formula & symmetry & system & lab value & theory & remark & V/N [Å^3/atom] \\
\hline
hexagonal SnCN2 & P6_3/mmc, no. 194 & - & - & r2SCAN & - & 16.4 \\
tetragonal K2Fr2OBr2 & I4/mmm, no. 139 & - & - & r2SCAN & - & 37.0 \\
HfPd3 & Pm-3m & - & HfPd3 (P63/mmc): volume 15.57 Å³/atom (diffraction) & PBEsol & - & 15.5 \\
Mn2NiPt9 & P-3m1 & - & - & PET-OMat-S (machine-learned potential) & - & 14.9 \\
TiCu2Al & Fm-3m & - & volume 13.66 Å³/atom (diffraction) & LDA & - & 12.8 \\
tetragonal Na2Mg2SbBi & P4mm, no. 99 & - & - & vdW-DF & - & 29.6 \\
tetragonal AlYLi2O4 & I-42m, no. 121 & - & - & LDA & - & 9.9 \\
Mg2Hf3ZrIn6 & I4mm & - & - & r2SCAN+D3(BJ)-ATM & - & 21.5 \\
hexagonal WTi2C2Si & P-6m2, no. 187 & - & - & LDA & - & 11.5 \\
tetragonal AgLaO & P4/nmm, no. 129 & - & - & HSE06 & - & 21.7 \\
SiO2 & C2 & +0.75% uniaxial strain along [100] & unstrained SiO2 (P3221): volume 12.56 Å³/atom (diffraction) & Tersoff (force field) & - & 18.8 \\
trigonal SnAlTe3 & P-31m, no. 162 & -1% (0001) biaxial strain & - & r2SCAN+rVV10 & - & 31.8 \\
orthorhombic AlGa3NP3 & Pmm2, no. 25 & - & - & SCAN+rVV10 & - & 17.7 \\
tetragonal Al3Co2Ru & P4/mmm, no. 123 & - & - & r2SCAN & - & 12.0 \\
wurtz-stannite CdCu2SiS4 & - & - & volume 19.24 Å³/atom (diffraction) & r2SCAN+D3(BJ)-ATM & - & 18.9 \\
TaCu2 & I4/mmm & - & - & SevenNet-0 (machine-learned potential) & doubtful: it relaxed to a cell whose proportions differ from the given one's by over 8% & 14.1 \\
inverse Heusler CoFe2Si & F-43m, no. 216 & - & - & HSE06 & - & 11.2 \\
Sr3Ca3SnS8 & R-3m & - & - & r2SCAN+rVV10 & - & 26.0 \\
hexagonal CuBa2LiSb2 & P-6m2, no. 187 & - & - & PBEsol & - & 29.2 \\
trigonal AsSeCl & P3m1, no. 156 & pressure: 4 GPa & - & rVV10 & - & 22.6 \\
rhombohedral Al2Ga4InSb7 & R3m, no. 160 & - & - & r2SCAN & - & 29.9 \\
rhombohedral cadmium metagermanate & R-3c, no. 167 & - & CdGeO3 (C2/c): volume 13.41 Å³/atom (diffraction) & r2SCAN & - & 10.4 \\
Cd3Ag3Al2 & P-62m & - & - & PET-OMAD-S (machine-learned potential) & - & 19.0 \\
tetragonal HgNa2SiSe4 & I-42m, no. 121 & - & - & HSE06 & - & 28.3 \\
kesterite ZnCu2GeTe4 & - & - & - & BEEF-vdW & - & 28.9 \\
Sc3As2S & P-3m1 & +3.6% biaxial strain in the (0001) plane & - & r2SCAN & - & 20.5 \\
Ruddlesden–Popper Ti2Sr3O7 & - & - & volume 12.92 Å³/atom (diffraction) & PBEsol & - & 12.7 \\
tetragonal MoZr5Si4 & P4/m, no. 83 & - & - & vdW-DF3-opt1 & - & 17.6 \\
orthorhombic AgK3Rb2O2Te & Pmm2, no. 25 & +2% (100) biaxial strain & - & r2SCAN & - & 32.5 \\
cubic Ni4PtZr & F-43m, no. 216 & pressure: 5 GPa & - & N12 & - & 12.3 \\
tetragonal AlZn2Ti3 & P4/mmm, no. 123 & - & - & PBEsol & - & 15.1 \\
orthorhombic W2Nb2C3 & Imm2, no. 44 & - & - & PET-OMat-S (machine-learned potential) & - & 12.1 \\